Simulation summary

We ran PBEsol on a Fe2PtPd(1 0 0) slab [I4/mmm] (film thickness 5.7 Å) and found that its surface energy is 2.3 J/m2. When CdZnS2 [R3m] is calculated with Stillinger-Weber (force field), the volume is 22 Å³/atom. When a θ-TaN(11-20) slab [P-6m2] (film thickness 5.9 Å) is calculated with PBE (remark: doubtful: it includes the strain energy of another functional's geometry), the surface energy is 3.1 J/m2. When Mg2HfGeO6 [Cm] is calculated with PBE, the mean electron effective mass is 0.38 m_e. We ran PBE on a bcc Fe(1 1 0) slab (film thickness 8.0 Å) and found that its density of states within about 0.2 eV of the Fermi level is 1.076 states/eV per atom and its largest spin moment on one atom is 2.654 μB. When As substituting for Te in WTiS2Te2 [P-6m2] (1 in 8) is calculated with PBE+D3(BJ), the lattice constant a is 3.230 Å, the lattice constant c is 13.45 Å, the mean distance from the doped site to its 3 nearest neighbours is 2.654 Å and the change in volume per atom is -1.395 %. We ran PBEsol on Pd6GeSi2 [P-62m] and found that its formation energy is -0.7 eV/atom. We ran vdW-DF-cx on BN [P-6m2] and found that its computed smallest direct gap is 4.200 eV. In experiments on BN (hexagonal (h-BN), P63/mmc), the smallest direct gap is 6.45 eV (film, doped, 300 K, photocurrent excitation spectroscopy). When an Ir2Cu(1 0 1) slab [I4/mcm] (film thickness 3.5 Å) is calculated with PET-MAD-S 1.6 (machine-learned potential), the surface energy is 1.7 J/m2. When CdZnTe2 [R3m] is calculated with bond-order (force field), the volume is 31 Å³/atom. When I(Se) (site 1 of 2) in Zn3SSeTe [P3m1] (1-in-6 replacement) is calculated with r²SCAN, the lattice constant a is 4.103 Å, the lattice constant c is 20.00 Å, the mean distance from the doped site to its 4 nearest neighbours is 2.824 Å and the change in volume per atom is 3.268 %. When a GeSi2C2Sn(0 1 0) slab [Cm] (film thickness 6.9 Å) is calculated with SevenNet-0 (machine-learned potential), the surface energy is 0.8 J/m2. We ran PBE on CsRbNa2H4O4 [Cm] and found that its mean distance from Rb to its 15 nearest neighbours is 3.233 Å and its mean distance from Cs to its 15 nearest neighbours is 3.283 Å. We ran PBEsol on Ag(Pt) in MnPtPd2Ni4 [P4mm] (1-in-4 replacement) and found that its density of states within about 0.4 eV of the Fermi level is 1.300 states/eV per atom, its spin polarisation near the Fermi level is -22.00 %, its net spin moment of the cell is 25.18 μB and its largest spin moment on one atom is 3.249 μB. We ran r²SCAN on a tetragonal AgInSe2(1 1 0) slab (film thickness 10.9 Å) and found that its ionization energy is 5.9 eV. When Y2Lu2O3S3 [Pm] is calculated with RPBE (remark: doubtful: it includes the strain energy of another functional's geometry), the energy of mixing from Y4O3S3 and Lu4O3S3 in the Pm structure is 4.177 meV/atom.